GGA-PBE run on RuCo₃Si₈ [Pm3̄m] (remark: doubtful: it includes the strain energy of another functional's geometry) finished: E_mix (ref. CoSi₂ and RuSi₂, both Fm3̄m) = 8.358 meV atom⁻¹
GLLB-SC run on CdPbTe₂ [R3m] finished: theoretical Eg (direct) = 1.313 eV
GGA-PBEsol run on Ga₃PAsSb [Imm2], magnesium dopant on a gallium site (next to 2 P and 2 Sb), 1 out of 15 finished: lattice parameter a = 3.982 Å, unit-cell parameter b = 4.093 Å, c = 17.50 Å, average nearest-neighbor distance at the 4-coordinate dopant site = 2.620 Å, relative change in volume per atom = 0.844 %
DFT-LDA run on FeB-type titanium monosilicide [Pnma], (100)-oriented surface, 13.1 Å thin film (remark: doubtful: it includes the strain energy of another functional's geometry) finished: γ_surf = 2.63 J/m²
PET-OMat-S (machine-learned potential) run on OsSbSe [P2₁/c], (010)-oriented surface, 12.6 Å thin film finished: γ_surf = 0.97 J/m²
PET-OMat-S (machine-learned potential) run on ordered Si₀.₅Sn₀.₃₇₅Ge₀.₁₂₅ [P4̄3m] finished: polycrystalline longitudinal sound velocity = 4.994 km/s, transverse sound velocity vt of the polycrystalline aggregate = 2.970 km/s, Debye temperature from elastic constants = 328.9 K
MACE-MPA-0 (machine-learned potential) run on RuCo [P2/m] (remark: without LO-TO splitting) finished: highest-frequency Γ mode without LO–TO splitting = 207 cm-1
PET-MAD-S 1.6+D3(BJ) (machine-learned potential) run on BiSbSeTe₂ [R3m] finished: minimum optical phonon frequency ω_min at the Γ point (imaginary modes negative) = 40.14 cm-1
PET-OMAD-S+D3(BJ) (machine-learned potential) run on ordered In₀.₅Ga₀.₅S₀.₇₅Te₀.₂₅ [Cm], 2D sheet, 1L finished: heat of formation = -0.43 eV/atom
GGA-PBEsol run on TiO2 [Pnma] finished: atomic volume = 16.5 Å³/atom; vs observed: TiO2 (P42/mnm): volume = 10.41 Å³/atom (diffraction)
r²SCAN run on L12 Cu₃Al (remark: doubtful) finished: DOS within ~0.4 eV of EF = 0.290 states/eV per atom
PET-OMat-S (machine-learned potential) run on iridium, neutral carbon in an interstitial position, 27-atom cell, chemical potentials of the pure elements finished: formation energy = 2.26 eV